Simulation summary

When a (001) slab of MnP-type GePt in Pnma (9.3 Å film) is calculated with GGA-PBEsol, the computed band gap E_g is 0.00 eV. Measurements on bulk GePt (Pnma) find a band gap of 0 eV (a metal, no gap).
When ordered In₀.₅Al₀.₅P₀.₂₅Sb₀.₇₅ in R3m is calculated with optB88-vdW, the N(E) within ~0.4 eV of E_F is 0.061 states/eV per atom.
When a (010) surface slab of InN₃ScY (about 7 Å thick (on the ordered crystal's own axes)) is calculated with DFT-LDA, the EA is 3.15 eV.
When a neutral Rb vacancy in CsRbSnBr6 in F-43m (36-atom cell) is calculated with GGA-PBEsol, the computed width of the largest electronic gap close to E_F is 1.175 eV and the computed E_LUMO − E_HOMO is 0.000 eV.
When CdZnS2 in P3m1 is calculated with GGA-PBEsol, the computed minimum direct energy gap is 1.316 eV.
When a (100) slab of O₄ScTa in I4̄m2 (3.9 Å film) is calculated with HSE06 hybrid DFT, the computed minimum direct energy gap is 6.302 eV.
When a neutral nickel-site vacancy in CNiO₃ in R3̄c (30-atom cell, from the pure elements) is calculated with GGA-PBE (remark: doubtful), the defect formation energy is 2.50 eV.
When Al₃MgO₈ScZn in R3m is calculated with SevenNet-l3i5 (machine-learned potential), the volume per atom is 10.4 Å³/atom.
We ran GGA-PBE on As₂CaFe₂ in Fmmm (remark: doubtful) and found that its volume per atom is 16.6 Å³/atom.
We ran GGA-PBE on a two-dimensional crystal of HfRe₂S₃Se₃ and found that its ΔH_f is -0.79 eV atom⁻¹.
We ran GGA-PBEsol on ordered Mg₀.₅Cd₀.₅ in P3m1 (under +1.5% of biaxial strain in the (0001) plane) and found that its N(E) within ~0.4 eV of E_F is 0.373 states/eV per atom.
When a (001) slab of ε-NTi₂ in P4₂/mnm (7.5 Å film) is calculated with r2SCAN meta-GGA, the N(E) within ~0.2 eV of E_F is 0.864 states/eV per atom.
We ran GGA-PBEsol on a (001) slab of CrB-type BTa (6.3 Å film) and found that its electron work function is 3.76 eV. When BTa (Cmcm) is measured, the work function is 2.89 eV.
When a neutral F interstitial in stishovite (SiO2) in P42/mnm (under +1.2% of biaxial strain in the (001) plane, 24-atom cell) is calculated with GGA-PBE, the maximum host-atom displacement is 0.568 Å.
We ran GGA-PBEsol on a two-dimensional crystal of ordered GeS₀.₅Se₁.₅ and found that its a-axis lattice constant is 3.505 Å, its b-axis length is 6.124 Å and its vertical distance between the top and bottom atoms is 3.046 Å.
We ran GGA-PBEsol on the (010) surface of HfTiO4 in P21212 (5.1 Å film) and found that its surface energy per unit area is 1.18 J/m².